Crystal & Symmetry & System & Method & Result & experiment \\
\hline
ZnO & F-43m & +1.5% uniaxial strain along [001] & HSE12s & calculated smallest direct gap 2.788 eV & unstrained ZnO (zinc blende, F-43m): band gap 3.27 eV \\
TlGa$_3$Al$_2$P$_6$ & P3m1 & - & rev-vdW-DF2 & calculated smallest direct gap 0.505 eV & - \\
Na2AgCl3 & Immm & -1% biaxial strain in the (001) plane & HSE06 & calculated smallest direct gap 4.567 eV; strain energy 0.677 meV per atom; mean biaxial stress (tension positive) -0.487 GPa & - \\
Zn3PI3 & Pm & -2.4% uniaxial strain along [100] & HSE03 & calculated smallest direct gap 2.836 eV & - \\
Cs$_2$PtF$_4$Cl$_2$ & I4/mmm & - & MN12-SX & calculated smallest direct gap 3.829 eV & - \\
Y$_2$InBiO$_7$ & Ama2 & - & HSE06 & calculated smallest direct gap 2.871 eV & - \\
Y$_3$Sc$_2$InN$_6$ & C2/m & - & r2SCAN0 & calculated smallest direct gap 2.659 eV & - \\
InGa2BP4 & R3m & +1% biaxial strain in the (0001) plane & GW (G₀W₀@HSE06) & calculated smallest direct gap 1.046 eV & - \\
BaB$_2$ZrS$_3$O$_3$ & P1 & - & N12 & calculated smallest direct gap 2.481 eV & - \\
RbPbIrH$_6$ & P3m1 & - & HSE06 & calculated smallest direct gap 3.142 eV & - \\
Mg$_2$ScTaO$_6$ & R3 & - & HSEsol & calculated smallest direct gap 6.133 eV & - \\
ordered Al$_{0.5}$In$_{0.5}$GaS$_2$Se & P1 & - & DD-RSH-CAM & calculated smallest direct gap 2.236 eV & - \\
C$_3$IN & P2$_1$/m & at 1.5 gigapascals & rVV10 & calculated smallest direct gap 2.668 eV & - \\
CuPt-ordered GaAlAs$_2$ & - & (0001) plane strained biaxially by +0.75% & GW (G₀W₀@HSE06) & calculated smallest direct gap 1.939 eV & - \\
Ba2AsI & R-3m & - & r2SCAN0 & calculated smallest direct gap 2.706 eV & - \\
LiCuSe & F$\bar{4}$3m & fixed LiCuS cell & LDA & calculated smallest direct gap 0.729 eV & - \\
Cu$_2$CdGeTe$_4$ & I$\bar{4}$2m & uniaxial strain ∥ [001]: +1.6% & HSE06 & calculated smallest direct gap 0.716 eV; strain energy 0.883 meV per atom; σ (uniaxial, tension positive) 0.621 GPa & - \\
RbAu2PSe4 & I222 & at 1.5 GPa & HSE06 & calculated smallest direct gap 1.782 eV & - \\
Mg$_2$Zn$_3$CdSe$_4$Te$_2$ & P1 & - & MS-B86bl & calculated smallest direct gap 1.722 eV & - \\
BaCu2Se2 & P-3m1 & on the lattice of SrCu2Se2 & GGA-PBEsol & calculated smallest direct gap 0.846 eV & unstrained BaCu2Se2 (Pnma): band gap 1.63 eV (diffuse reflectance) \\
K$_2$CaHfS$_4$ & P2/m & - & GGA-PBEsol & calculated smallest direct gap 1.198 eV & - \\
mercury(II) metavanadate & C2/m & - & HSE06 & calculated smallest direct gap 4.252 eV & - \\
NaNCO & R3m & - & vdW-DF2 & calculated smallest direct gap 4.348 eV & - \\
InAlN$_2$ & I$\bar{4}$2d & -1.5% strain along the [001] axis, no transverse cell relaxation & revPBE0 & calculated smallest direct gap 3.295 eV & Al0.5In0.5N (alloy, wurtzite, P63mc): optical gap 2.56 eV (film, sputtered on sapphire, degenerate n-type 10^20-10^21 cm-3, Burstein-Moss shifted) \\